Calculated properties

crystal, space group, case, theory, remark, largest single-site spin moment (m_max) [μ_B], experiment
HfCoSi, Imm2, "at a (110) biaxial strain of -0.75%, indices referred to the ordered structure's axes", vdW-DF-C09, -, 0.292, -
MnTiI6, R3, "two-dimensional crystal, layer count 2", LDA, -, 4.064, -
Gd2O3 (gadolinium sesquioxide), -, "thin film exposing the (0001) face, around 12 angstroms thick, outermost oxygen swapped out for sulfur", WC, -, 6.881, -
LiNiO2 (lithium nickel dioxide), C2/m, "(100) face, thickness t = 9.5 Å", LDA, -, 0.702, -
H2FeO2, -, two-dimensional crystal, r2SCAN, "doubtful: the moment doesn't fit the electron count, so bands are partly filled on this k-mesh", 3.713, -
Ti3VO8, P1, -, PBEsol, -, 0.655, -
kotoite-type Mg3B2O6, -, "neutral B-site vacancy, 44-site supercell", PBEsol, doubtful, 0.778, -
InCr3O4Cl4, Pmm2, "two-dimensional crystal, number of layers: 1", r2SCANh, -, 2.511, -
MnAsS3, -, two-dimensional crystal, r2SCAN, not the ground state; doubtful: the result may owe much to the strain of another method's geometry, 2.963, -
α-titanous chloride, -, "two-dimensional crystal, number of layers: 1", r2SCAN, -, 0.880, -
MnBi2Se4, P-1, -, r2SCAN, not the ground state, 4.324, "MnBi2Se4 (C2/m): ordered moment 3.45 μB (single crystal, for Mn, 4.2 K, single-crystal neutron diffraction)"
rutile MnF2, P42/mnm, "Bi substituting for Mn, 1 in 8", r2SCAN, -, 4.251, -
MnBi2Te4, R-3m, -, revTPSS, -, 4.193, "ordered moment 4.04 μB (for Mn, 10 K, neutron powder diffraction)"
In4NP2As, R3m, "neutral In-site vacancy (next to 1 N), 32-site supercell", PW91, -, 0.841, -
beta-BaFe2S4, I4/m, -, SCAN, -, 3.126, -
w-aluminium nitride, -, "neutral Al-site vacancy, 36-site supercell", r2SCAN, doubtful, 0.464, -